DFT (r2SCAN) gives K2ThO3 (C2/c) a volume of 18.6 Å³/atom.
DFT (r2SCAN) gives RbSc2Cl6 (C2/m) an elongation of the equilibrium shape of 1.31, a flatness of the equilibrium shape of 1.11, a share of the equilibrium shape on its main form of face of 37 %, a mean surface energy of the equilibrium shape of 0.19 J/m², a formation energy of a 5 nm particle of -2.318 eV per atom and a sphericity of the equilibrium shape of 0.90.
DD-RSH-CAM predicts that Sc3BO6 (Cmc2_1) has a calculated band gap of 7.11 eV.
DFT (r2SCAN) predicts that HfTi4N4 (I4/m) has a net magnetic moment of 0.00 μB/atom.
Experimentally, MgSiAs2 (I-42d) has an optical gap of 1.83 eV (at an unstated temperature). G0W0 with the Wannier-Mott model (from r2SCAN) predicts that chalcopyrite MgSiAs2 (I-42d) (remark: with the binding by the Wannier-Mott model) has a calculated optical gap by G0W0 and the Bethe-Salpeter equation of 2.09 eV and an energy of the lowest direct exciton by G0W0 and the Bethe-Salpeter equation of 2.09 eV.
hybrid DFT (HSE06) gives Y2ScN3 (C2/c) a formation energy of -1.84 eV/atom.
DFT (r2SCAN) gives the ScPd4Au4 (110) surface (I4/mmm) a surface energy of 1.30 J/m2.
Experiment gives ScN (Fm-3m) a bulk modulus of 221 GPa (powder, synchrotron XRD in a diamond anvil cell to 53.9 GPa). r2SCAN+rVV10 gives rock salt ScN (Fm-3m) a bulk modulus of 217 GPa.
a search for surface states (r2SCAN) gives Ca2Ta2O7 (Fd-3m) (face: (1 1 0)) (remark: a learned potential puts a cut that couldn't be used 0.35 J/m² lower) a calculated part of the gap that surface states fill of 2.75 eV, a calculated reach of filled surface states into the gap of 0.00 eV and a calculated reach of empty surface states into the gap of 2.75 eV.
the study of doping limits (r2SCAN, against HSE06's band edges) gives BeZnSi2P4 (I-4) a n-type doping limit below the conduction-band bottom of -0.108 eV and a p-type doping limit above the valence-band top of 0.10 eV.
the study of adsorption in BEEF-vdW (on RPBE's structures) predicts that the Ni3Ga4Al3 (111) surface (Im-3m) has a spread of the adsorption energy of H over BEEF-vdW's ensemble of 0.07 eV, a spread of the adsorption energy of CO over BEEF-vdW's ensemble of 0.11 eV and a spread of the adsorption energy of H less that of CO over BEEF-vdW's ensemble of 0.07 eV.
r2SCAN+rVV10 gives the GdPt (210) surface (Pnma) a surface energy of 1.30 J/m2.
hybrid DFT (HSE06) gives Hg2BeTe3 (Cmc2_1) a calculated band gap of 1.16 eV.
r2SCAN's bands and phonons, by Fröhlich's formula gives AlGeO3 (P-31m) a Fröhlich coupling α of the more strongly coupled carrier, with r2SCAN's phonons of 2.1.
r2SCAN+rVV10 gives ordered Cd0.75Zn0.25Te (R3m) a formation energy of -0.51 eV/atom.
DFT (r2SCAN) gives Mg2Co5B4 (Fmmm) a shear modulus of 102 GPa and a Young's modulus of 258 GPa.
G0W0 with the Bethe-Salpeter equation (from r2SCAN) gives calcium-ferrite-type CaGa2O4 (Pnma) (remark: estimated for the indirect exciton, with the direct one at 5.58 eV) a calculated optical gap by G0W0 and the Bethe-Salpeter equation of 5.44 eV.
DFT (r2SCAN) gives the Ni5Pt (010) surface (Cmmm) a surface energy of 2.35 J/m2.
r2SCAN+rVV10 gives the CaCd4Te5 (11-20) surface (P3m1) a surface energy of 0.34 J/m2.
hybrid DFT (HSE06) gives ordered CdGe0.5Si0.5As2 (I-4) a calculated band gap of 1.01 eV.
r2SCAN+rVV10 gives the Ga7AsSe20 (010) surface (Cm) (remark: perhaps lowered by a distortion) a surface energy of 0.47 J/m2.
HSEsol predicts that Cu3SnP7 (P2_1/m) has a calculated band gap of 1.06 eV.
r2SCAN+rVV10 predicts that Sr5Ge2N6 (C2/c) has a shear modulus of 37 GPa and a Young's modulus of 97 GPa.
DFT (r2SCAN) predicts that the Hf2Cu2In (001) surface (P4_2/mnm) has a surface energy of 2.02 J/m2.